Simulation summary

1. Hg2 Se1 Sn2 Te3 (space group No. 65): DFT-r2SCAN mean atomic volume 28.9 A^3/atom
2. NbVO4 (space group Pmc21): r²SCAN-L mean atomic volume 12.2 A^3/atom
3. Ba1 Br1 La1 O2 (space group No. 107): DFT-PBEsol mean atomic volume 23.2 A^3/atom
4. Ag2 Cu1 In1 S4 (space group No. 121), +1.6% (001) biaxial strain: DFT-PBEsol mean atomic volume 21.5 A^3/atom
5. Co1 Fe1 Pt2 (space group No. 47): DFT-PBEsol mean atomic volume 13.2 A^3/atom
6. zincblende Si0.5Ge0.5 (space group No. 216), -1% uniaxial deformation along [001]: DFT-PBEsol mean atomic volume 21.1 A^3/atom
7. Hg1 Mg1 Se1 Te1 (space group No. 156): DFT-r2SCAN mean atomic volume 31.2 A^3/atom
8. Mo1 O8 Ta2 (space group No. 35), +1.6% (100) biaxial strain: DFT-r2SCAN mean atomic volume 14.2 A^3/atom
9. Al6 Ru5 (space group No. 71): BEEF-vdW mean atomic volume 14.6 A^3/atom
10. Cd1 Pb1 S4 Sn2 (space group No. 74): DFT-r2SCAN mean atomic volume 24.1 A^3/atom
11. Cd1 Na2 S3 Se1 Si1 (space group No. 8): DFT-HSE06 mean atomic volume 21.9 A^3/atom
12. Ag2O3 (silver(III) oxide) (space group No. 43): DFT-PBEsol mean atomic volume 12.3 A^3/atom; vs measured: volume = 12.36 Å³/atom (diffraction)